DFT results

HfO(ClO2)2 (C2221, #20)
functional: G0W0@r2SCAN
least direct gap by G0W0 from r2SCAN: 6.08 eV
excess of the least direct gap over the band gap by G0W0 from r2SCAN: 0.03 eV

HfTiMo (P3m1, #156)
functional: anisotropic Eliashberg theory in PBEsol
superconducting temperature by anisotropic Eliashberg theory: 5.2 K

Ti2NbAl (Fm-3m)
functional: PBEsol, quasi-harmonic to first order
mean linear thermal expansion at 300 K by PBEsol: 8.1 10⁻⁶/K
mean linear thermal expansion from 300 to 1000 K by PBEsol: 8.8 10⁻⁶/K
mean Grüneisen parameter at 300 K by PBEsol: 1.39

KTa(BO3)2 (R-3)
functional: r²SCAN
magnetic moment: 0.00 μB per atom

MgTeO4 (Cmmm)
functional: DD-r2SCANH with spin-orbit coupling
calculated band gap: 4.16 eV

Cs2Cu2TiSe4 (P42/mcm, #132)
functional: r²SCAN
formation energy: -1.14 eV per atom

In5Sb (Cmmm)
functional: r2SCAN+rVV10
density: 7.10 g/cm³
cohesive energy: 2.68 eV/atom
states at Fermi level: 0.454 per eV per atom

CaGeP2S6 (P21)
functional: HSE06
calculated least direct gap: 3.07 eV

HgZnAsO4 (P-1, #2)
functional: HSE06
calculated band gap: 3.33 eV

NaSr2SbO (Pmma)
functional: r²SCAN
calculated least direct gap: 1.47 eV

K3NaV2O7 (C2/m, #12)
functional: r2SCAN+rVV10
density: 2.89 g/cm³
energy above competing phases: -18 meV/atom
cohesive energy: 5.09 eV/atom

defect chalcopyrite CdIn2Se4 (I-4)
functional: r2SCAN+rVV10
density-of-states mass of the electrons: 0.15 mₑ
electron mass in the lightest direction: 0.14 mₑ
electron mass in the heaviest direction: 0.18 mₑ
electrons' distance to the next band at their edge: 1.81 eV
density-of-states mass of the holes: 1.68 mₑ
hole mass in the lightest direction: 0.75 mₑ
expt.: CdIn2Se4 (α, P-42m): electron mass = 0.15 m_e (300 K, thermoelectric power)

CsAgO (I4/mmm)
functional: r²SCAN
density: 5.23 g/cm³
energy above competing phases: -71 meV/atom
cohesive energy: 3.00 eV/atom
expt.: CsAgO (KAgO type, I-4): density = 5.1 g/cm³ (directly measured density)

Ba3Mn2Cd4Sb6 (P-3m1, #164)
functional: HSE06
calculated band gap: 0.71 eV

LiNiGa2 (Fm-3m, #225)
functional: PBEsol
resistivity at 300 K of a square wire 8 nm wide: 16.5 μΩ cm

LiPdCd2 (Fm-3m, #225)
functional: r2SCAN, for the best-conducting or the mean polarisation
remark: above a zero of ε1 at 7.66 eV that is too damped to count
energy of the lowest plasmon for the best-conducting or the mean polarisation: 10.44 eV

BaAcIn6 (Fm-3m, #225), wavelength: 633, thickness: 10
functional: PBE
chroma C*: 4
share of sunlight that a flat surface absorbs: 24 %
transmittance of daylight through a film 10 nm thick: 31 %
width of the hyperbolic range of photon energy: 0.00 eV
contrast of the reflectance between polarisations at 633 nm: 0 points

mercuric molybdate (C2/c, #15)
functional: r2SCAN, averaged at 300 K
mean hole mass: 1.62 mₑ

La4Ge3 (I-43d)
functional: PBEsol, at 300 K with vibrations
volume at 300 K with vibrations by PBEsol: 28.33 Å³ per atom

NaZnSiO3(OH) (P212121, #19)
functional: at 0 K, r2SCAN
largest clamped Pockels coefficient r: 0.05 pm/V
clamped n³r over the permittivity along the field in the best direction: 0.03 pm/V
largest clamped n³r: 0.20 pm/V

Sr2Tl5In (Amm2, #38)
functional: r²SCAN
volume: 30.1 Å³ per atom

PrAgBr4 (P3, #143)
functional: HSE06
remark: 4f levels left out
calculated band gap: 3.99 eV

trinickel tellurate (R3, #146)
functional: r2SCAN+U
largest atomic moment: 1.70 μB
magnetisation: 0.00 T
lead of parallel spins over the best other order: -11 meV per magnetic atom
expt.: ordered moment = 1.93 μB (for Ni, 1.5 K, neutron powder diffraction)

NaCaPt2P2 (P-6m2, #187)
functional: r2SCAN+rVV10
calculated band gap: 0.00 eV

LiCu2P2 (I4/mmm, #139)
functional: r²SCAN
highest vibration at Γ, without the longitudinal shift: 528 cm⁻¹
lowest optical vibration: 96 cm⁻¹
root-mean-square frequency of the vibrations: 226 cm⁻¹

CsCl-type caesium hydride (Pm-3m, #221), temperature: 300, carriers: holes, doping: 19
functional: AMSET in r2SCAN
mobility of holes at 300 K by AMSET: 117 cm²/(V s)
Seebeck coefficient with 10¹⁹ holes per cm³ at 300 K by AMSET: 181 μV/K
peak power factor with holes at 300 K by AMSET: 4.5 μW/(cm K²)

CsCuF6 (R-3, #148)
functional: r2SCAN+rVV10
magnetic moment: 0.00 μB per atom

KAu5 (P6/mmm, #191)
functional: r²SCAN
density: 13.25 g/cm³
cohesive energy: 3.24 eV/atom
states at Fermi level: 0.22 per eV per atom

Li2AlF5 (Immm)
functional: r²SCAN
formation energy: -3.52 eV per atom

Rh2IrSn3 (Amm2, #38)
functional: r²SCAN
volume: 19.6 Å³ per atom

LiNi3Sn2 (P6/mmm, #191)
functional: r²SCAN
resistivity at 300 K of a square wire 8 nm wide in r2SCAN: 11.5 μΩ cm

NbOsB3 (Cmcm, #63)
functional: r²SCAN
width of the hyperbolic range of photon energy: 0.00 eV
chroma C*: 3
lightness L*: 80
redness a*: -1
yellowness b*: 3
least plasma energy over polarisations: 3.50 eV